First-principles data

crystal	space group	system	method	volume [Å³ per atom]	experimental value
ZnCd3S4	#25	-	vdW-DF-cx	23.8	-
Hf3N4 (hafnium(IV) nitride)	#12	(001) in-plane biaxial strain of -2.25%	r²SCAN	12.7	unstrained Hf3N4 (I-43d): volume = 10.75 Å³/atom (diffraction)
AlInBeSe2S2	#5	-	r²SCAN	22.6	-
NiPtIrSi3	#160	-	GGA-PBEsol	14.7	-
IrCa2O3	#71	-	HSE	12.9	-
tetragonal strontium molybdate	-	-	r²SCAN	14.7	volume = 14.59 Å³/atom (diffraction)
Zn4MgSSe4	#119	+2% strain applied along the [001] axis	r2SCAN+D4	22.6	-
SnPb2SSe2	#107	-	MACE-MPA-0 (machine-learned potential)	28.4	-
In2CF2	#164	-	revTPSS	13.2	-
CdPb3Te4	#47	(001) in-plane biaxial strain of -2%	PET-OMAD-S (machine-learned potential)	31.1	-
AuPdBa2P2	#38	-	r²SCAN	25.1	-
PbCu2BeTe4	#82	-	r²SCAN	27.9	-
WP2 (tungsten diphosphide)	#71	-	HSEsol	14.5	WP2 (Cmc21): volume = 14.64 Å³/atom (diffraction)
Pb3ZrLa4O4	#107	-	HSE12s+SOC	24.3	-
CdTi2Mo	P4/mmm	-	GGA-PBEsol	16.8	-
body-centered cubic titanium	-	-	vdW-DF3-opt1	16.5	volume = 17.68 Å³/atom (298 K, diffraction)
DyCa2O3	#164	-	MACE-MPA-0 (machine-learned potential)	14.5	-
AlGa2InAs4	#38	-	HISS	23.8	-
RhIn	P63/mmc	-	HSE	18.8	RhIn (Pm-3m): volume = 16.32 Å³/atom (diffraction)
BaNi2P4	Immm	-	GGA-PBEsol	17.2	-
HfRuI4Br2	C2/m	-	r2SCAN+D3(BJ)	33.8	-
TaCu3	Fm-3m	-	BEEF-vdW	13.6	-
Mo6B2Ge	#149	-	DFT-LDA	14.5	-
InGa2P3	P3m1	-	GFN1-xTB (tight binding)	23.5	-